crystal & symmetry & system & theory & remark & result & observed \\
\hline
calcium manganate & Pnma & (120) surface plane & r2SCAN meta-GGA & - & surface energy per unit area 1.50 J m-2 & - \\
Zr3TeCl7 & P-3m1 & (0001) surface, slab: large & the study of adsorption in HSE06+D4 (starting from r²SCAN+rVV10's structures) & - & HSE06-D4 adsorption energy of CO -0.13 eV & - \\
NiGaAlO$_{4}$ & Imma & - & r2SCAN meta-GGA & - & compression modulus 220 GPa & - \\
Zn$_{3}$TeS$_{2}$ & Cmc2$_{1}$ & (110) surface plane & RPBE & - & RPBE-calculated hydrogen adsorption energy ΔE_H* 1.62 eV & - \\
La12In20O47Te & P1 & - & DD-r²SCANH with spin-orbit coupling & - & smallest vertical gap relative to the band gap E$_{g}$, both from DD-r2SCANH 0.00 eV & - \\
Hf$_{3}$Zr$_{6}$N & Cmc2$_{1}$ & (332) surface plane & r2SCAN meta-GGA & - & surface energy per unit area 2.03 J m-2 & - \\
Au$_{2}$Ga$_{2}$Sb & P-3m1 & - & r2SCAN meta-GGA & - & net spin moment 0.00 μB/atom & - \\
Ca2MgO3 & P-3m1 & interstitial Mg & r²SCAN, against HSE06's band edges & - & min(E$_{T}$ − E$_{V}$, E$_{C}$ − E$_{T}$) for the deepest defect level 0.64 eV & - \\
BaNi$_{2}$Zn & Pmma & - & r2SCAN meta-GGA & - & net spin moment 0.00 μB/atom & - \\
Co$_{7}$Si$_{16}$Bi & Fm-3m & - & r2SCAN meta-GGA & - & atomic volume 13.6 A^3/atom & - \\
hexagonal niobium disilicide & - & (11-22) surface plane & DFT-LDA & - & workfunction 4.68 eV & NbSi2 (P6222): work function = 4.34 eV \\
NaSrHg & I4/mmm & - & r²SCAN+rVV10 & - & net spin moment 0.00 μB/atom & - \\
FeOCl-type titanium nitride bromide & - & - & HSE06 hybrid DFT & - & calculated E$_{g}$ 1.60 eV & - \\
Na$_{6}$LiBa$_{2}$ & P-3m1 & (0001) surface plane & r²SCAN+rVV10 & - & surface energy per unit area 0.24 J m-2 & - \\
Pr(CN$_{2}$)F & Cmcm & - & r²SCAN+rVV10 & - & modulus of rigidity 48 GPa; elastic modulus (E) 128 GPa & - \\
Zn2TeS & I-42d & - & r2SCAN meta-GGA & - & ε$_{∞}$ (r2SCAN) 6.77 & - \\
Zr$_{4}$N$_{5}$ & C2/m & (201) surface plane & r2SCAN meta-GGA & on (201), O next to Zr, H to N and Zr & ΔE‡_diss(H$_{2}$O*, r²SCAN) 0.21 eV; H$_{2}$O dissociation TS energy (r2SCAN) -0.712 eV & - \\
Ac$_{2}$Ni$_{2}$Cl & R-3m & - & r²SCAN+rVV10 & - & atomic volume 25.2 A^3/atom & - \\
CaFe2O4-type strontium yttrium oxide & - & - & HSE06 hybrid DFT & - & calculated E$_{g}$ 5.31 eV & band gap = 6.1 eV (vacuum-ultraviolet reflectance) \\
NaSrP & P-62m & - & r²SCAN+rVV10 & - & formation energy from the elements -1.00 eV/atom & - \\
GaTiTaO$_{6}$ & P4$_{2}$nm & - & r2SCAN meta-GGA & - & compression modulus 236 GPa & - \\
Cu$_{2}$CdO$_{4}$ & I4$_{1}$/a & - & r²SCANh & - & net spin moment 0.00 μB/atom & - \\
BaRu$_{2}$Ge$_{2}$ & I4/mmm & - & r2SCAN meta-GGA & - & calculated E$_{g}$ 0.00 eV & - \\
ZrTaC$_{2}$ & R-3m & - & r2SCAN meta-GGA & - & formation energy from the elements -0.90 eV/atom & - \\
Ca2Bi2Se5 & P-3m1 & - & r²SCAN+rVV10 & - & modulus of rigidity 24 GPa; elastic modulus (E) 60 GPa & - \\
LaCu$_{4}$ & I-4m2 & - & r2SCAN meta-GGA & - & Wulff shape elongation 1; Wulff shape flatness 1.02; Wulff area fraction of the main facet family 21 %; mean surface energy of the equilibrium morphology 1.273 J m-2; energy of formation for a particle 5 nanometres in size 0.020 eV/atom; equilibrium morphology sphericity 0.98 & - \\
ZnBe$_{26}$Se$_{27}$ & F-43m & (110) surface plane & r2SCAN meta-GGA & - & surface energy per unit area 0.55 J m-2 & - \\
YInTe3 & Ama2 & - & an optimally tuned hybrid (PBE-based) & - & tuned short-range exact-exchange mixing parameter 36.7 %; ⟨r²⟩ − ⟨r⟩² of the Wannier function used for tuning 3.16 Å² & - \\
YCuAs$_{2}$ & P4/nmm & (102) surface plane & r2SCAN meta-GGA & - & surface energy per unit area 0.90 J m-2 & - \\
Ca3BiAs & Pmmn & C on As's site & the study of a defect (r²SCAN+rVV10, against HSE06's band edges) & - & defect formation energy for a midgap Fermi level, minimized over the allowed atomic chemical potentials 3.19 eV & - \\
CaMg$_{2}$Sb$_{2}$ & P-3m1 & - & r²SCAN+rVV10 & - & calculated E$_{g}$ 1.14 eV & - \\
HgCd$_{2}$Te$_{3}$ & Cc & aluminum at an interstitial site ($\mathrm{Al_{i}}$) & the study of a defect (r²SCAN+rVV10, against HSE06's band edges) & - & defect formation energy for a midgap Fermi level, minimized over the allowed atomic chemical potentials 1.85 eV; formation energy of the interstitial with the Fermi level at midgap, referenced to the pure element 0.91 eV & - \\